Simulation summary

| compound | symmetry | method | remark | atomic volume [Å^3/atom] | experiment |
|---|---|---|---|---|---|
| As1 I1 Te1 | P21/m | r²SCAN+D3(BJ) | - | 32.9 | - |
| monoclinic FeNbO4 | P2/c | MACE-MPA-0 (machine-learned potential) | - | 11.4 | volume 10.82 Å³/atom (diffraction) |
| Hg5 S4 Te2 Zn1 | P3m1 | LDA | - | 26.3 | - |
| Co1 Cu3 | P4/nmm | LDA | - | 10.7 | - |
| C1 Li1 Sc2 Sn1 | P4/mmm | r2SCAN | - | 17.5 | - |
| Nb1 O4 W1 | I41md | r2SCAN | - | 11.5 | - |
| As2 Bi1 Sb1 Se2 Te4 | Pm | r²SCAN+rVV10 | - | 29.5 | - |
| B1 Lu1 Pd3 | Pm-3m | PBEsol | doubtful | 15.1 | volume 13.68 Å³/atom (diffraction) |